First-principles data

Calculations on Sr2SbCl (R-3m, No. 166) with r2SCAN meta-GGA yield a shear modulus G of 13 GPa and a modulus of elasticity in tension of 34 GPa.

Calculations on rock-salt CaO (Fm-3m) (temperature: 300, carriers: electrons, doping: 19) with AMSET in r2SCAN yield an n-type carrier mobility at 300 K computed with AMSET of 68 cm²/Vs, an AMSET-predicted Seebeck coefficient α at 300 K for 10¹⁹ cm⁻³ electron doping of -286 μV K⁻¹ and an AMSET power factor at 300 K and optimal electron doping of 19.8 μW/(cm K²).

Calculations on wurtzite-derived Mg2PN3 with strained cells' stresses (r2SCAN) yield a longitudinal modulus C_L as entered in AMSET of 287 GPa.

With r2SCAN+U, we obtain for crednerite (CuMnO2) a thermal-conductivity-weighted median phonon mean free path Λ_50 at 300 K (Boltzmann transport, r2SCAN with Hubbard U) of 64.7 nm, a r2SCAN+U BTE 4ph share of heat-carrying phonon scattering at T = 300 K of 14.5 % and a r2SCAN+U isotope effect P = κ_pure/κ_nat − 1 on the lattice thermal conductivity at 300 K of 0.86 %.

Calculations on PbSb4S7 (P-3m1) with HSE06+D3 yield a ΔE_f of -0.27 eV atom⁻¹.

Calculations on Y3Zn4Si4 (Immm, No. 71) with r2SCAN meta-GGA yield a volume per atom of 18.0 Å3/atom.

Calculations on Ag2ZnSiTe4 (I-4, No. 82) with Boltzmann equation in r2SCAN yield a relative coherence contribution to the lattice thermal conductivity at 300 K (BTE, r2SCAN) of 6.85 %, a max-to-min anisotropy ratio of the phonon thermal conductivity at 300 K from r²SCAN BTE calculations of 1.06, a smallest eigenvalue of the κ_L tensor at 300 K (r2SCAN-BTE) of 1.21 W/m·K, an average phonon linewidth-to-frequency ratio at 300 K from the Boltzmann transport equation with r2SCAN of 3.76 % and an orientationally averaged κ_lat at 300 K from r2SCAN of 1.26 W/m·K.

Calculations on Li2TiO3 (lithium metatitanate) (C2/m, No. 12) with r2SCAN meta-GGA yield a volume per atom of 8.8 Å3/atom. In experiments on Li2TiO3 (C2/c), the volume is 8.86 Å³/atom (diffraction).

With r2SCAN meta-GGA, we obtain for Y2CH (R-3m, No. 166) a volume per atom of 16.2 Å3/atom.

With r2SCAN meta-GGA, we obtain for AgCuHgGeTe4 (I-4, No. 82) (remark: without scattering by electrons) an aa component of the lattice thermal conductivity tensor at 300 K (BTE with r2SCAN force constants) of 1.42 W/m·K, a lattice thermal conductivity along the b axis at 300 K (BTE, r2SCAN) of 1.42 W/m·K, a c-axis lattice thermal conductivity at 300 K from the Boltzmann transport equation with r2SCAN of 1.41 W/m·K, an average LTC at 300 K excluding isotope scattering, from r2SCAN Boltzmann transport calculations of 1.42 W/m·K and a lattice thermal conductivity along the most conductive direction at 300 K (BTE, r2SCAN) of 1.42 W/m·K.

Calculations on La4Bi2O (I4/mmm) with r2SCAN meta-GGA yield a ΔE_f of -1.59 eV atom⁻¹.

With strained cells' levels (r2SCAN, without spin-orbit coupling), we obtain for columbite-type magnesium metavanadate (Pbcn, No. 60) an electron deformation potential of 0.9 eV.

With r2SCAN meta-GGA, we obtain for MnFeGa (Pnma, No. 62) a maximum local magnetic moment of 3.38 Bohr magnetons, a saturation magnetisation μ_0M_s of 1.69 T, a magnitude of the spin polarisation P at the Fermi energy of 27 % and a lowest energy among non-FM spin configurations, referenced to FM of 96 meV per magnetic atom.

With r2SCAN meta-GGA, we obtain for Sc3MgC4 (Immm) a shear modulus G of 115 GPa and a modulus of elasticity in tension of 273 GPa.

With r2SCAN meta-GGA, we obtain for Fe6Ga2B (Fm-3m) a ΔE_f of -0.02 eV atom⁻¹.

With r2SCANh, we obtain for huntite-type neodymium aluminium borate an electronic contribution to the dielectric constant of 3.05, a frequency of the lowest Γ-point optical mode of 50 1/cm and a maximum phonon frequency ω_max at Γ (with NAC) of 1491 1/cm.

With r2SCAN meta-GGA, we obtain for KLiZnO2 (C2/m, No. 12) a r2SCAN high-frequency relative permittivity of 3.20.

Calculations on scheelite-type SrMoO4 (I41/a) (temperature: 300) with Boltzmann equation in r2SCAN+U yield an average lattice thermal conductivity at 300 K from the Boltzmann transport equation with r2SCAN+U of 3.69 W/m·K, a smallest principal value of the r2SCAN+U lattice thermal conductivity tensor at 300 K of 3.33 W/m·K, a ratio of the largest to the smallest principal lattice thermal conductivity at 300 K in r2SCAN with a Hubbard U correction of 1.16, a mean phonon Γ/ω (r2SCAN+U, 300 K) of 2.1 % and a relative contribution of phonon coherences to the lattice thermal conductivity at 300 K (BTE, r2SCAN+U) of 7.48 %. In experiments on SrMoO4 (I41/a), the thermal conductivity is 4.16 W/(m K) (along c, 295 K, quoted from Flournoy and Brixner 1965).

With HSE06 hybrid DFT, we obtain for PbCu2O2 (C2/c, No. 15) a ΔE_f of -0.72 eV atom⁻¹.

With r2SCAN+rVV10, we obtain for SbTe (P-3m1, No. 164) a volume per atom of 32.4 Å3/atom.

Calculations on a (112) slab of CrB-type HfAl (Cmcm, No. 63) with r2SCAN meta-GGA yield a surface energy of 2.00 J/m^2.

Calculations on BeCdSn2P4 (I-4, No. 82) with r2SCAN+rVV10 yield a volume per atom of 22.3 Å3/atom.

With HSE06 hybrid DFT, we obtain for RbInTe2 (I4/mcm, No. 140) a computed lowest direct bandgap of 2.17 eV.

With r2SCAN meta-GGA, we obtain for a (10-1) slab of Sc4GeTe3 (P2/c, No. 13) a work function Φ of 3.49 eV.